First-principles data

At the DFT (PBEsol) level, hexagonal Ba3PdGa5 in P-62m shows a volume per atom of 27 A^3/atom. At the r2SCAN meta-GGA level, NaMg4Tl4Pb in P4/m shows a volume per atom of 25 A^3/atom. According to rev-vdW-DF2, tetragonal NaBaOI in P4/nmm has a volume per atom of 30 A^3/atom. According to r²SCAN+rVV10, half-Heusler TiRhSb has a volume per atom of 19 A^3/atom. At the r²SCAN+rVV10 level, tetragonal CdZnTe2 in I-42d shows a volume per atom of 31 A^3/atom. At the r²SCAN+rVV10 level, rhombohedral LiIn3Bi in R3m shows a volume per atom of 30 A^3/atom. According to r2SCAN meta-GGA, hexagonal Ni3In2Pb in P6/mmm has a volume per atom of 17 A^3/atom. At the r2SCAN meta-GGA level, alpha-MgSO4 shows a volume per atom of 11 A^3/atom. Experimentally, it has a volume of 11.03 Å³/atom (300 K, diffraction).